Within revPBE, a sheet of HfSrTe$_6$ (+4% biaxial strain in its plane) (remark: doubtful) is found to have a WF of 5.19 eV.

Within SevenNet-0+D3(BJ) (machine-learned potential), monoclinic ordered In$_{0.625}$Ga$_{0.375}$Se$_{0.625}$S$_{0.375}$ [Pm, #6] (+3% biaxial strain in the (001) plane) is found to have an elastic strain energy of 13.19 meV per atom and a mean in-plane stress σ$_∥$ (positive = tensile) of 2.464 GPa.

Within PBE, orthorhombic TaCu$_3$As$_2$I$_2$ [Cmm2, #35] (-1.5% biaxial strain in the (010) plane) is found to have a m$_h$* (harmonic average over directions) of 0.419 m0.

α-PbCsCl$_3$ was studied in PET-OMAD-S+D3(BJ) (machine-learned potential), where its polycrystalline longitudinal sound velocity equals 3.002 km s⁻¹, its polycrystalline shear wave velocity equals 1.513 km s⁻¹ and its θ$_D$^el equals 155.6 K. Experiment gives it a longitudinal speed of sound of 2.594 km/s (cubic perovskite, 323 K, isotropic Hill average from single-crystal constants, pulse ultrasonic elastic constants), a transverse speed of sound of 1.166 km/s (cubic perovskite, 323 K, isotropic Hill average from single-crystal constants, pulse ultrasonic elastic constants) and a Debye temperature of 119 K (cubic perovskite, 323 K, from elastic constants, from Hill average velocities, pulse ultrasonic elastic constants).

RuAl3 [P-6m2] was studied in PET-OMat-S (machine-learned potential), where its E$_f$ equals -0.20 eV/atom.

Within MACE-MPA-0 (machine-learned potential), AuLi7O4 [R-3m] (at 8 GPa) is found to have a mean atomic volume of 11.6 Å³ per atom.

bcc Co was studied in PBEsol, where its total magnetic moment per atom equals 1.76 Bohr magnetons per atom. Measurements on it find a saturation moment per atom of 1.41 μB (bcc).

Within PBE, WC-type NbN [P$\bar{6}$m2, #187] (remark: without LO-TO splitting) is found to have a highest-frequency Γ mode without LO–TO splitting of 521 cm⁻¹.

Ruddlesden–Popper Sr3Ti2O7 [I4/mmm] was studied in AM05, where its calculated bandgap equals 1.94 eV. As measured, it has a band gap of 3.44 eV (powder, 295 K, diffuse reflectance).

trigonal ordered Cd$_{0.5}$Zn$_{0.5}$Te [P3m1, #156] was studied in PBEsol+U, where its calculated bandgap equals 0.79 eV.

cubic Ga$_3$Au [Fm$\bar{3}$m, #225] was studied in PBEsol, where its E$_f$ equals -0.04 eV/atom.

tetragonal Fe$_3$Co [P4/mmm, #123] (+0.75% biaxial strain in the (001) plane) was studied in LDA, where its total magnetic moment per atom equals 2.22 Bohr magnetons per atom. Experimentally, unstrained Fe0.75Co0.25 (alloy, Im-3m) has a saturation moment per atom of 2.45 μB (magnetization).